Simulation summary

Formula, Space group, Method, Volume [Å³/atom], observed
LaCmAu2, Pbcm, r²SCAN, 26.4, -
S1 Se2 Zr1, "Pnma, No. 62", r2SCAN+rVV10, 22.8, -
Ca1 Mn1 N2 Zn1, "P3m1, No. 156", r²SCAN, 12.5, -
Al3 F17 Sn2, "P-1, No. 2", r²SCAN, 13.9, -
B1 Ta3, "Pmc21, No. 26", r²SCAN, 14.7, -
AuVCl6, P-1, r2SCAN+U+rVV10, 25.2, -
F2 Mg1, "Pbcn, No. 60", r²SCAN, 10.7, F2 Mg1 (P42/mnm): volume = 10.87 Å³/atom (diffraction)
Te3 Y1 Zr2, "I4/mmm, No. 139", r2SCAN+rVV10, 27.8, -